Simulation summary

When Li₃InBr₆ (C2/m) is calculated with DD-RSH-CAM with spin-orbit coupling, the calculated difference between the lowest direct and fundamental band gaps (E_dir − Eg) in DD-RSH-CAM is 0.00 eV.
We ran r2SCAN+U on LiVTcO₅ (P1̄) and found that its mass per unit volume is 4.07 g/cm^3 and its decomposition energy ΔEd (compound minus competing phases) is 21 meV per atom.
We ran DFT (PBE) on TiV₂B₆ (R3̄m) and found that its mass per unit volume is 4.91 g/cm^3, its decomposition energy ΔEd (compound minus competing phases) is 6 meV per atom, its atomization energy per atom is 6.79 eV/atom and its total density of states (TDOS) at EF is 0.35 per eV per atom.
When Mg3GaBN4 (P2/m) is calculated with DFT (PBE), the mean atomic volume is 12.4 A^3/atom.
When K₃Mn₂P₂F (P4/nmm) is calculated with r2SCAN meta-GGA, the mass per unit volume is 2.88 g/cm^3, the decomposition energy ΔEd (compound minus competing phases) is 70 meV per atom and the atomization energy per atom is 3.27 eV/atom.
We ran r2SCAN meta-GGA on Co₃Te₈ (R3̄) and found that its compression modulus is 56 GPa.
We ran HSE06 with spin-orbit coupling on SnGeTe₂ (R3m) and found that its calculated energy gap is 0.39 eV.
We ran r2SCAN+D3 on Bi3SbTe3 (R3m) and found that its net magnetization is 0.00 μB/atom.
When Rb₂Ba₂V₃F₁₂ (R3̄m) is calculated with r2SCAN+U, the mass per unit volume is 4.64 g/cm^3 and the decomposition energy ΔEd (compound minus competing phases) is 95 meV per atom.
When ZnCoFe₄O₈ (F4̄3m) is calculated with r2SCAN+U, the maximum on-site magnetic moment is 4.01 μ_B, the magnetisation μ0M is 1.31 T and the energy of the lowest non-ferromagnetic order relative to the ferromagnetic state is -57 meV per magnetic atom. As measured, Co0.5Zn0.5Fe2O4 (alloy, Fd-3m) has a saturation moment per atom of 0.8286 μB (nanostructure, 4 K, VSM to 10 T).
We ran r2SCAN meta-GGA on KHgP (P6̄m2) and found that its mass per unit volume is 5.35 g/cm^3, its decomposition energy ΔEd (compound minus competing phases) is 51 meV per atom, its atomization energy per atom is 1.95 eV/atom and its total density of states (TDOS) at EF is 0.02 per eV per atom.
We ran DFT (PBE) on OsBe (Pm-3m) and found that its calculated energy gap is 0.00 eV.